We ran DFT (PBEsol) on As2NiSrTi in I-4m2 and found that its energy of formation is -0.91 eV/atom. We ran optB86b-vdW on Co2Zr in Fd-3m and found that its density of states within about 0.2 eV of the Fermi level is 1.255 states/eV per atom. In the lab, unstrained Bi2Se3 (Pnma) shows a volume of 28.11 Å³/atom (diffraction). When orthorhombic Bi2Se3 in Pnma (+0.75% uniaxial strain along [010]) is calculated with DFT (PBEsol), the volume is 27.5 Å³/atom. When CdO3Zr in R-3c is calculated with MACE-MPA-0 (machine-learned potential), the lowest optical phonon at the zone centre (negative if imaginary) is -88.38 cm⁻¹. We ran r2SCAN meta-GGA on HfMo2O8Ti in P2/m and found that its density of states within about 0.4 eV of the Fermi level is 0.303 states/eV per atom, its spin polarisation near the Fermi level is 99.40 % and its largest spin moment on one atom is 1.682 μB. When AgAl15Nb3Ni2 in Cm is calculated with HSE06 hybrid DFT, the energy of formation is -0.16 eV/atom. We ran RS-DDH on GaSbO4 in P2/c and found that its onset of strong absorption (10 per μm) is 5.410 eV, its reflectance at 589 nm is 9.906 %, its refractive index at 589 nm is 1.919, its extinction coefficient at 589 nm is 0.000, its refractive index at 193 nm is 2.172 and its extinction coefficient at 193 nm is 0.326. We ran EAM (force field) on ZrTaPt8 in Cmmm and found that its bulk modulus is 187 GPa. When Al3AsP2 in P3m1 (at a pressure of 2 GPa) is calculated with B3PW91, the computed smallest direct gap is 3.757 eV. When Al5As4P in R-3m is calculated with DFT (PBEsol), the computed band gap is 0.00 eV. When InGa4AlP6 in Pmm2 (+1% uniaxial strain along [001]) is calculated with DFT (PBEsol), the computed band gap is 1.38 eV. When Na2O6SeZr in R-3 is calculated with HSE06+BSE, the binding energy of the lowest direct exciton is 0.528 eV and the refractive index at 589 nm with excitons is 2.035. We ran MACE-MPA-0 (machine-learned potential) on Co4Ga2MgNb in P4/mmm and found that its bulk modulus is 149 GPa. When Ga4GeSe8Sn in R3m is calculated with DFT (PBEsol), the energy of formation is -0.33 eV/atom. When C18H10F2N2 in P2_1/c is calculated with rVV10 (remark: doubtful), the mean electron mass is 2.34 m_e. We ran r²SCANh on CaAgBi in P63mc (at 6 GPa) (remark: doubtful) and found that its computed smallest direct gap is 0.599 eV.